Calculations on ZnSb2F8 (C2/m, No. 12) with a hybrid's calculation of manganese's light (HSE06 ΔSCF on r2SCAN+U's structure, scaled to measurement) yield a luminescence energy of divalent manganese of 2.17 eV.